Computed values

Q: What does HSE give for Be1 Cu2 S4 Sn1 (I-4, No. 82)?
A: The theoretical minimum direct energy gap is 1.87 eV, the theoretical band gap including spin-orbit coupling is 1.87 eV, the calculated density is 4.28 g/cc and the formation energy with respect to competing phases is -6 meV/atom.

Q: What does r²SCAN give for Li2 Sn1 (Cmcm, No. 63)?
A: The mean atomic volume is 19.1 A^3/atom.

Experiment gives MgSc2Se4 (Fd-3m) an optical gap of 2.3 eV (a weak edge, below a stronger one near 2.8 eV, at 295 K, from a Tauc plot of absorption, on a powder).
Task: estimate the r²SCAN result for MgSc2Se4 spinel.
Answer: theoretical minimum direct energy gap 1.53 eV

Q: What does HSE give for Ag1 O6 Pt1 Te1 (C2/c, No. 15)?
A: The theoretical minimum direct energy gap is 1.37 eV.

Task: estimate the optB86b-vdW result for Si1 Te1 (Cmc21, No. 36).
Answer: enthalpy of formation 0.03 eV atom⁻¹

As measured, Cl1 Zr1 (R-3m) has a formation enthalpy of -63 kcal/mol (single crystal, 298.15 K).
Q: What does r²SCAN give for Cl1 Zr1 (Fm-3m, No. 225)?
A: The enthalpy of formation is -0.40 eV atom⁻¹.

When NaOCN (R3m) is measured, the formation enthalpy is -405 kJ/mol (298.15 K, critically evaluated thermochemical data).
Task: estimate the r²SCAN result for NaOCN (R3m).
Answer: enthalpy of formation -1.05 eV atom⁻¹

Task: estimate the r²SCAN result for a (100)-oriented L12 Fe3Pt surface.
Answer: surface energy per unit area 2.33 J m⁻²